First-principles data

r²SCAN run on L12 FePt3 (Pm-3m), on the lattice of VPt3 finished: calculated bandgap = 0.00 eV
PBEsol run on CsBaInP2 (P-4m2) finished: atomic volume = 40.6 Å^3/atom
PBEsol run on ordered Sn0.5Ge0.5C6 (R3m) finished: DOS within ~0.4 eV of EF = 0.104 states/eV per atom
PBE+D3(BJ) run on InSb finished: Vickers hardness predicted by an empirical model = 2.919 GPa, polycrystalline longitudinal sound velocity = 3.480 km/s, vt (polycrystal) = 1.868 km/s, ΘD (elastic) = 189.0 K; vs measured: Knoop hardness = 223 kgf/mm² (zincblende, 300 K), longitudinal speed of sound = 3.4 km/s, transverse speed of sound = 1.91 km/s (293 K), Debye temperature = 202 K
MACE-MPA-0 (machine-learned potential) run on ordered Hf0.75Zr0.25O2 (Amm2) finished: atomic volume = 11.4 Å^3/atom
PET-OMAD-S (machine-learned potential) run on ordered Sn0.5Ge0.5S (P4/mmm) finished: bulk elastic modulus = 68 GPa
PBEsol run on MnO4Se (Cmcm), FM ordering finished: largest local magnetic moment (spin contribution) = 4.426 μB; vs measured: MnO4Se (α, NiSO4 type, Cmcm): ordered moment = 4.76 μB (for Mn, 5 K, neutron diffraction)
PBE run on Zr3Ti4N7 (Immm), -1% biaxial strain in the (100) plane finished: first-shell Ti bond distance (max.) = 2.212 angstrom, out-of-plane strain normal to (100) = 0.633 %
PBE run on LaIn2Sn (P4/mmm), on the lattice of LaSnPb2 finished: calculated bandgap = 0.00 eV
PBE+U run on K2Mn2O13Ti4 (C2/m) finished: atomic volume = 12.9 Å^3/atom
PBEsol run on hcp Rh (P6_3/mmc), external pressure of 1.5 GPa finished: atomic volume = 13.5 Å^3/atom; vs measured: Rh (Fm-3m) at ambient pressure: volume = 13.75 Å³/atom (diffraction)
PBE run on C4PbSi3 (P3m1) (remark: doubtful) finished: εs = 12.9
PBE+D3(BJ) run on Ge2O8SiZr (Pmm2) finished: heat of formation = -2.11 eV/atom
PBEsol run on GeN8Si3Sn2 (Pm), under biaxial strain of -2% in the (001) plane finished: total energy per atom referenced to zero strain = 10.16 meV per atom, half-trace of the in-plane stress tensor (compression negative) = -6.441 GPa
PET-MAD-S 1.6 (machine-learned potential) run on beta-N4Si3, external pressure of 4 GPa (remark: without LO-TO splitting) finished: highest-frequency Γ mode without LO–TO splitting = 1067 cm^-1; vs measured: N4Si3 (P63/m) at ambient pressure: highest zone-centre phonon = 1047 cm⁻¹ (Raman)
r²SCAN run on Ag3CuNi2Sn2 (Pm), +2% uniaxial strain along [001] finished: lattice parameter along the a axis = 5.090 angstrom, cell length b = 4.429 angstrom, c lattice constant = 5.684 angstrom, density = 9.618 g/cm^3, mean nearest-neighbor separation = 2.675 angstrom, d_min(Cu–first shell) = 2.667 angstrom